Computed values

Q: What does an optimally tuned hybrid with spin-orbit coupling give for HgMoO4 in C2/c?
A: The calculated band gap is 3.9 eV.

Task: estimate the DFT-HSE06 result for orthorhombic Sn2BaO5 in Cmce.
Answer: calculated band gap 3.3 eV

Task: estimate the G0W0 with spin-orbit coupling result for monoclinic MgSbF5 in C2/c.
Answer: calculated band gap 8.1 eV

Task: estimate the DD-r2SCANH with spin-orbit coupling result for triclinic Zn3Mg8SrTe12 in P1.
Answer: calculated band gap 3.2 eV

Task: estimate the DFT-HSE06 result for rhombohedral Bi2GeSe4 in R-3m.
Answer: calculated band gap 0.9 eV

Q: What does GW (G₀W₀@r2SCAN) give for tetragonal ordered BeGe0.5Si0.5N2 in I-4 (start: r²SCAN)?
A: The calculated band gap is 5.4 eV.

Q: What does DFT-r2SCAN give for Ho3Pd8Bi4 in Fm-3m (remark: 4f levels left out)?
A: The calculated band gap is 0.0 eV.

Q: What does an optimally tuned hybrid with spin-orbit coupling give for monoclinic InAg3F6 in P21/c?
A: The calculated band gap is 5.1 eV.

Task: estimate the DFT-HSE06 result for Sr3TiO5 in I4/mcm.
Answer: calculated band gap 4.6 eV

Q: What does DD-RSH-CAM with spin-orbit coupling give for Al2SiTe in P-4m2?
A: The calculated band gap is 0.9 eV.

Task: estimate the DFT-HSE06 result for scheelite-type LuAsO4.
Answer: calculated band gap 5.9 eV

Q: What does DFT-HSE06 give for rhombohedral HfNF in R-3m?
A: The calculated band gap is 3.9 eV.

Task: estimate the DFT-HSE06 result for triclinic AgMg3Al4(HPO4)4(PO4)4·8H2O in P1.
Answer: calculated band gap 2.6 eV

Task: estimate the r2SCANh result for cubic IrIn26N27 in F-43m.
Answer: calculated band gap 0.3 eV

Task: estimate the r2SCAN+rVV10 result for tetragonal InZn2AgPo4 in I-42m (remark: without spin-orbit coupling).
Answer: calculated band gap 0.0 eV

Q: What does r2SCAN0 give for orthorhombic CuCa8Sr23O32 in Pmmm?
A: The calculated band gap is 4.1 eV.

Measurements on CrNdO3 (Pnma) find an optical gap of 3.1 eV (at room temperature, from a Tauc plot of absorption, on a polycrystal).
Q: What does r2SCAN+U give for orthorhombic CrNdO3 (remark: 4f levels left out)?
A: The calculated band gap is 3.0 eV.

Task: estimate the DFT-HSE06 result for triclinic Fe3(SO4)4·14H2O in P-1.
Answer: calculated band gap 0.0 eV

Task: estimate the HSE06 with spin-orbit coupling result for rhombohedral Ga4CdSb4S in R3m.
Answer: calculated band gap 0.5 eV

Task: estimate the G0W0 with spin-orbit coupling result for trigonal Pb2GeTeSe2 in P3m1.
Answer: calculated band gap 0.6 eV

Task: estimate the DD-r2SCANH with spin-orbit coupling result for rhombohedral CuBiP2S6 in R-3.
Answer: calculated band gap 2.3 eV

Q: What does r2SCANh give for orthorhombic IrLaO3 in Pnma?
A: The calculated band gap is 2.0 eV.

Q: What does r2SCANh give for monoclinic Zn23Mg12SrO36 in Cm?
A: The calculated band gap is 3.0 eV.

Q: What does r2SCANh give for tetragonal Nb2Ti2SrO6 in P4/mmm?
A: The calculated band gap is 0.0 eV.

Task: estimate the DD-r2SCANH with spin-orbit coupling result for Cs3Ca2I2Cl5 in I4/mmm.
Answer: calculated band gap 6.8 eV

Q: What does r2SCAN+rVV10 give for orthorhombic CdNa2Te2 in Ibam?
A: The calculated band gap is 2.0 eV.

Task: estimate the r2SCAN+rVV10 result for orthorhombic ordered Hg0.75Cd0.25Se in Pmn21.
Answer: calculated band gap 0.0 eV

Task: estimate the optB88-vdW result for orthorhombic IrTaTe4 in Pmn21.
Answer: calculated band gap 0.0 eV

Q: What does G0W0 with spin-orbit coupling give for orthorhombic InZnAgTe3 in C2221?
A: The calculated band gap is 1.2 eV.

Q: What does r2SCAN+rVV10 give for Ca15Bi32MgO64 in C2/m?
A: The calculated band gap is 2.1 eV.

Task: estimate the an optimally tuned hybrid with spin-orbit coupling result for tetragonal ordered Mg0.5Cd0.25Zn0.25Se in I-42m.
Answer: calculated band gap 3.4 eV

Task: estimate the DFT-HSE06 result for orthorhombic Cs2S3 in Cmc21.
Answer: calculated band gap 2.5 eV